Simulation summary

Q: What does r2SCAN give for Ti6Si2C (P4/mmm, No. 123)?
A: The average volume per atom is 14.6 Å^3/atom.

Q: What does OFR2 give for B4P2AsSb (R3m, No. 160) (under 3 GPa)?
A: The average volume per atom is 13.5 Å^3/atom.

Task: estimate the HSE06 result for Pb2Fe2OS2F2 (I4/mmm).
Answer: average volume per atom 16.8 Å^3/atom

Q: What does HSE06 give for HfZnS2O (Cc, No. 9)?
A: The average volume per atom is 17.5 Å^3/atom.

Q: What does AM05 give for CdNaCs2F6 (Fm-3m, No. 225)?
A: The average volume per atom is 17.7 Å^3/atom.

Q: What does revM06 give for RhKS2 (P-3m1, No. 164)?
A: The average volume per atom is 20.2 Å^3/atom.

Task: estimate the optB88-vdW result for BaSr2ZrAl2O9 (P-3m1).
Answer: average volume per atom 12.6 Å^3/atom

Experiment gives TiO2 (P42/mnm) a volume of 10.39 Å³/atom (300 K, diffraction).
Task: estimate the PET-MAD-S 1.6+D3(BJ) (machine-learned potential) result for titanium(IV) oxide(B) (C2/m, No. 12).
Answer: average volume per atom 11.8 Å^3/atom

Q: What does PBEsol give for ordered Hf0.5Zr0.5N (I41/amd, No. 141)?
A: The average volume per atom is 11.6 Å^3/atom.

Q: What does HSE06+D3(BJ) give for ZnN2F2 (C2/m, No. 12)?
A: The average volume per atom is 14.2 Å^3/atom.

Task: estimate the r2SCAN result for CdRh5 (P4/mmm, No. 123) (+1.2% [110] uniaxial strain).
Answer: average volume per atom 14.6 Å^3/atom

Q: What does r²SCAN+rVV10 give for ordered Mg0.2Cd0.8Te (R3m, No. 160) (+1.5% [1-100] uniaxial strain)?
A: The average volume per atom is 34.5 Å^3/atom.

Task: estimate the PET-OMAD-S (machine-learned potential) result for Al2Ga3In3As8 (R3m, No. 160).
Answer: average volume per atom 24.8 Å^3/atom

Task: estimate the optB88-vdW result for InZrLu2 (P4/mmm, No. 123).
Answer: average volume per atom 25.2 Å^3/atom

Task: estimate the rev-vdW-DF2 result for AuAgPd2Sc2 (Amm2, No. 38).
Answer: average volume per atom 17.6 Å^3/atom

As measured, CO2 (Pa-3) has a volume of 14.82 Å³/atom (150 K, diffraction).
Task: estimate the r2SCAN result for carbon dioxide (CO2) (Cc, No. 9).
Answer: average volume per atom 7.8 Å^3/atom